DFT results

| Compound | Space group | Method | Atomic volume [Å^3/atom] | measured |
|---|---|---|---|---|
| BaMgSi | P4/nmm | r²SCAN+rVV10 | 28.0 | volume = 27.88 Å³/atom (diffraction) |
| Mn5Ge4O18 | C2/m | r²SCAN | 9.4 | - |
| Li2Pt3 | P4332 | r²SCAN | 13.5 | - |
| Sr3Pt2Sb2Cl2 | R-3m | r²SCAN+rVV10 | 27.4 | - |